Formula; Space group; System; Theory; Remark; Result; measured
Mg3Ni5PdSb3; Imm2, No. 44; -; DFT-r2SCAN; -; formation enthalpy -0.25 eV atom⁻¹; -
lonsdaleite elemental silicon; -; uniaxial strain ∥ [0001]: +1%; WC; -; "strain energy Es 1.226 meV per atom; uniaxial tensile stress (negative in compression) 1.934 GPa"; -
Ca2AlTaO6; Fm-3m, No. 225; -; HSE06+BSE; -; "binding energy of the lowest zero-momentum exciton 0.667 eV; real part of the complex refractive index at 589 nm with excitonic effects 2.140"; -
SrZn2F6; C2/m, No. 12; biaxial ε∥ = +1.2%, (001) plane; DFT-PBEsol; -; "strain energy Es 1.114 meV per atom; mean in-plane stress (negative in compression) 1.000 GPa"; -
ScHfIr2; P4/mmm, No. 123; -; DFT-PBEsol; -; ρ(300 K) 12.8 μΩ·cm; -
GdScO3; Pnma; +2% uniaxial strain along [100]; DFT-PBEsol; -; V/N 12.4 Å3/atom; unstrained GdScO3 (Pnma): volume 12.47 Å³/atom (diffraction)
Ba3CaSn2Bi2; Fmmm, No. 69; -; DFT-PBEsol; -; "density of states N(E) averaged over approximately EF ± 0.4 eV 0.525 states/eV per atom; G_Hill 20.07 GPa; VRH-averaged elastic modulus E 50.27 GPa; highest zone-center phonon frequency of the computed cell 135.9 1/cm; Voigt-Reuss-Hill Poisson ratio ν_VRH 0.252; longitudinal acoustic velocity (polycrystalline average) 2.993 km s⁻¹"; -
magnesium metagermanate ilmenite; -; ε = -3% along [0001], all other strain components zero; r2SCAN+D3(BJ); without LO-TO splitting; ω_max(Γ) 751 1/cm; unstrained MgGeO3 (R-3): highest zone-centre phonon 722 cm⁻¹ (powder, Raman and infrared spectroscopy)
B2PAs; P-4m2; at 16 GPa; DFT (LDA); -; lowest Γ-point phonon frequency excluding acoustic modes (imaginary reported as negative) 245.6 1/cm; -
TiV3C2N2; I4/mmm, No. 139; -; DFT-HSE06; doubtful: it includes the strain energy of another functional's geometry; formation enthalpy -0.96 eV atom⁻¹; -
V4Pt; R-3m, No. 166; -; DFT-r2SCAN; -; formation enthalpy -0.32 eV atom⁻¹; -
ScTlSnBr6; P312, No. 149; uniaxial strain ∥ [1-100]: +0.75%; SCAN0; -; computed minimum vertical band gap 4.592 eV; -
Cu2TiSe3; C2/m, No. 12; -; HISS+SOC; -; computed minimum vertical band gap 1.309 eV; -
Al4SbAs3; P21; -; DFT-HSE06; -; computed bandgap energy 0.67 eV; -
Hg2Cd2Se3Te; Pm, No. 6; biaxial ε∥ = -0.75%, (100) plane; PET-OMAD-S+D3(BJ) (machine-learned potential); -; V/N 28.7 Å3/atom; -
BaSrCaRuO6; I-4, No. 82; -; SevenNet-l3i5 (machine-learned potential); -; highest zone-center phonon frequency of the computed cell 692.0 1/cm; -
InB4P3As2; Imm2; -; DFT-r2SCAN; -; computed minimum vertical band gap 0.462 eV; -
B4AlPSb4; R3m; -; DFT-r2SCAN; -; density of states N(E) averaged over approximately EF ± 0.2 eV 0.129 states/eV per atom; -
BaVO2; R-3m, No. 166; -; HSEsol; not the ground state; net spin moment 0.75 μ_B/atom; -
Sr2ScTaO6; P4/mmm, No. 123; -; DFT-PBEsol; doubtful; hole effective mass (harmonic mean over directions) 0.767 mₑ; -
alpha-trisilicon tetranitride; P31c, No. 159; biaxial ε∥ = +4.5%, (11-20) plane; r2SCAN+D3(BJ); -; "direction-averaged optical dielectric constant 4.142; polarization-averaged long-wavelength refractive index 2.035"; "unstrained Si3N4 (P63/m): electronic permittivity 4; unstrained Si3N4 (α, P31c): refractive index 2.1 (single crystal)"
Sc3CoNiZn; I4/mmm, No. 139; -; DFT-HSE06; doubtful: the cells may be in different spin or electronic states, so their differences needn't come from the stated change; V/N 16.4 Å3/atom; -
Hf4C3O; Cmmm, No. 65; -; DFT-r2SCAN; -; V/N 12.3 Å3/atom; -
Nb3Ru4Cu; I4/mmm, No. 139; -3.6% biaxial strain in (001), no Poisson relaxation; DFT-PBEsol; without LO-TO splitting; ω_max(Γ) 296 1/cm; -
KNa2Hg3SbP; R3m; -; DFT-PBEsol; -; lowest Γ-point phonon frequency excluding acoustic modes (imaginary reported as negative) -37.33 1/cm; -
TaNi; P4/nmm; on the lattice of TaPd; HSE12s; -; computed bandgap energy 0.00 eV; -
NiGaP; F-43m, No. 216; -; DFT (LDA); -; formation enthalpy -0.35 eV atom⁻¹; -
Fe7Al2; P-3m1, No. 164; at a pressure of 3 GPa; MEAM (force field); -; lowest Γ-point phonon frequency excluding acoustic modes (imaginary reported as negative) 108.5 1/cm; -
Na2HgSnSSe3; Cm, No. 8; -; DFT-PBEsol; doubtful; hole effective mass (harmonic mean over directions) 1.212 mₑ; -
GaB3P2Sb2; Cmm2, No. 35; -; M06-SX; -; computed bandgap energy 0.00 eV; -
MgLi2SnSe4; I-4, No. 82; -; PET-OMAD-S (machine-learned potential); -; B0 31 GPa; -
La6SnSiC2; Fm-3m; -; DFT-HSE06; -; V/N 27.7 Å3/atom; -